Simulation summary

Q: What does GGA-PBEsol give for cubic dicalcium silicide (Fm-3m, no. 225) (+4.5% uniaxial deformation along [001], cell otherwise fixed)?
A: The E(ε) − E(0) is 15.36 meV/atom and the uniaxial tensile stress (negative in compression) is 3.617 GPa.

Q: What does HSE give for Hg6S5Se (P31m)?
A: The calculated minimum direct band gap is 0.374 eV.

Measurements on unstrained Ni3Al (cubic Cu3Au type (L1_2), Pm-3m) find an ordered moment of 0.075 μB (for Ni, magnetisation).
Q: What does SOGGA give for gamma′-trinickel aluminide (Pm-3m, no. 221) (+3.6% biaxial strain parallel to (110), zero out-of-plane strain)?
A: The near-Fermi-level density of states (DOS, window half-width ≈ 0.2 eV) is 0.946 states/eV per atom, the mean carrier speed at the Fermi energy is 2.286 10⁵ m/s, the spin polarization around the Fermi energy is -44.65 %, the maximum spin magnetic moment on a single atom is 0.260 Bohr magnetons, the E(ε) − E(0) is 38.45 meV/atom and the mean in-plane normal stress in the tension-positive convention is 14.79 GPa.

Task: estimate the HSE result for InGa3P3Sb (R3m).
Answer: ΔEf -0.3 eV atom⁻¹